| compound | symmetry | case | functional | remark | net magnetic moment μ [μB/atom] | measured |
|---|---|---|---|---|---|---|
| cubic FeLaO3 | Pm-3m | - | LAK | - | 0.97 | FeLaO3 (orthorhombic perovskite, Pnma): saturation moment per atom 0.0088 μB (single crystal, in a saturating field, weak ferromagnetic moment of canted antiferromagnet) |
| CrS | P63/mmc | - | DFT-HSE06 | - | 0.00 | - |
| Mn2SeTe | Cm | - | DFT (LDA) | - | 0.00 | - |
| Co4Rh3Ni | P4mm | -2.25% uniaxial strain along [110], other dimensions held | GAM | - | 1.27 | - |
| MnNi2Al4 | R-3m | - | DFT-HSE06 | - | 0.51 | - |
| AlRuCrHf | F-43m | - | r2SCAN+SOC | - | 0.75 | - |
| IrCo3N | Pm-3m | - | r2SCAN-L | - | 1.06 | - |
| Al2Mn | P4/mmm | on the lattice of MnGa2 | DFT (LDA) | - | 0.24 | - |
| Ni4Co3Fe2 | C2/m | - | DFT-r2SCAN | - | 1.55 | - |
| Pt6CoCr | P4mm | -1% biaxial strain in the (001) plane | r2SCAN+rVV10 | - | 0.00 | - |
| CrNaSe2 | P-3m1 | - | DFT-PBEsol | - | 0.75 | CrNaSe2 (R-3m): saturation moment per atom 0.75 μB (single crystal, in a saturating field, 2 K, SQUID magnetometry) |
| MnPbBa2O6 | P-3m1 | spins parallel | optPBE-vdW | - | 0.30 | - |
| Cu3SeF8 | C222 | - | DFT-r2SCAN | - | 0.08 | - |
| AgCu4CoSn2 | Pmm2 | +2% biaxial strain in the (010) plane | DFT-r2SCAN | - | 0.19 | - |
| AlPd3CoNi | P-6m2 | on the lattice of NiAuPd3Al | DFT (LDA) | - | 0.41 | - |
| MnC4N6 | P42/mnm | - | DFT (LDA) | not the ground state | 0.45 | - |
| In2CoFe4 | R-3m | +1.5% uniaxial strain along [0001] | DFT-r2SCAN | - | 1.63 | - |
| Mn2HfBa3O9 | P-3m1 | - | DFT-PBEsol | - | 0.00 | - |
| Ga4Co5Fe | P4/mmm | -0.8% biaxial strain in the (100) plane | DFT-PBEsol | - | 0.54 | - |
| La2VNiO6 | R-3 | -0.5% biaxial strain in the (0001) plane | DFT-PBEsol | not the ground state | 0.24 | - |
| ErSeBr | Pmmn | on the lattice of ErSeI | r2SCAN+D3(BJ) | - | 1.00 | - |
| alpha-O | C2/m | at 3 GPa | mTASK | - | 1.00 | - |
| PdNi5 | P4/mmm | - | r2SCAN+SOC | - | 0.65 | - |
| Co3Y | R-3m | +1.6% uniaxial strain along [0001] | vdW-DF-cx | - | 0.81 | Co3Y (R-3m): net moment 0.45 μB/atom (by vibrating-sample magnetometry, on a powder) |